{"compound": "ordered Sr0.5Ca0.5CdO2", "space_group": "Cmmm, No. 65", "method": "DFT-r2SCAN", "formation energy [eV/atom]": -2.2}
{"compound": "Ca4Ru6O19", "space_group": "I23, No. 197", "method": "r²SCAN+DMFT at 600 K, paramagnetic, with an assumed rate for phonons", "resistivity at 600 K by DMFT [μΩ cm]": 241}
{"compound": "KSi", "space_group": "I4_1/acd, No. 142", "method": "strained cells' levels (r²SCAN, without spin-orbit coupling)", "holes' deformation potential [eV]": 1.3}
{"compound": "Ruddlesden-Popper Ba2ZrO4", "space_group": "I4/mmm, No. 139", "method": "DFT-r2SCAN", "volume [Å³/atom]": 17, "measured": "volume = 17.16 Å³/atom (diffraction)"}